Simulation summary

compound; symmetry; observed; theory; result
MgGeO₂; P4mm; -; GLLB-SC; calculated band gap 2.84 eV
galena (PbS); Fm3̄m; volume 26.15 Å³/atom (diffraction); GGA-PBEsol; volume 25.6 Å³/atom